1. Cu2Al3 (space group P-3m1, trigonal), Au-for-Cu substitution, site fraction 1/12: DFT-PBEsol substitution energy E_sub -0.3 eV
2. Li2TaNbO6 (space group R-3, rhombohedral), Sn-for-Ta substitution, site fraction 1/4: DFT-PBE cell length a 5.216 Å, c 13.96 Å, mean dopant-site bond length (CN = 6) 2.073 Å, relative change in volume per atom 1.009 %
3. AgPS3 (space group C2/m), (110) surface, 5.7 Å film: DFT-PBE calculated electronic band gap 1.6 eV
4. rock-salt LaSb(001) slab (space group Fm-3m, cubic), 13.1 Å slab: DFT-PBE average nearest-neighbor distance 3.231 Å, extent of the slab's atomic coordinates along the surface normal 9.908 Å, minimum nearest-neighbour distance 3.188 Å
5. Ge5Si2C (space group P3m1, trigonal), neutral C-on-Si antisite (site 1 of 2), supercell size: 32 atoms, reference: pure elements: PET-OMat-S (machine-learned potential) E_f 1.7 eV
6. Zr2Ni(101) slab (space group I4/mcm, tetragonal), 8.0 Å slab: DFT-PBE N(E) within ~0.2 eV of E_F 1.217 states/eV per atom
7. SbFeO3 (space group R3c, rhombohedral): DFT-PBE highest spin moment of any atom 3.884 Bohr magnetons
8. ordered Hf0.5Ti0.5Se2 (space group P-3m1, trigonal), neutral missing Hf atom, 24-atom simulation cell: PBE+D3(BJ) N(E) within ~0.4 eV of E_F 0.504 states/eV per atom
9. In2PO5 (space group P-1, triclinic): DFT-PBE atomic volume 13 Å³/atom; vs observed: volume 12.28 Å³/atom (diffraction)
10. NaO3I (space group P2_13, cubic): HSE03 calculated electronic band gap 4.9 eV
11. ordered Mg0.6Zn0.4O (space group R-3m, rhombohedral): SevenNet-l3i5 (machine-learned potential) E_form -2.1 eV atom⁻¹
12. In3Ga3SeS2Te3, two-dimensional crystal: PET-OMAD-S (machine-learned potential) mean 2D Young's modulus 43.57 N/m
13. ordered Sn0.125Ge0.75Si0.125 (space group P3m1, trigonal), neutral Ge self-interstitial, 32-atom simulation cell: BLYP N(E) within ~0.4 eV of E_F 0.152 states/eV per atom
14. InAl2N3 (space group P6_3mc, hexagonal), neutral missing Al atom (site 1 of 2), 36-atom simulation cell: DFT-PBEsol average outward breathing displacement of the defect's nearest neighbours 0.345 Å, maximum change in position of a host atom 0.389 Å
15. TiPtSi2 (space group Pmn21), (100) surface, 8.1 Å film: DFT-PBEsol N(E) within ~0.2 eV of E_F 0.506 states/eV per atom
16. LaYGeI2 (space group R3m): SevenNet-0+D3(BJ) (machine-learned potential) atomic volume 35 Å³/atom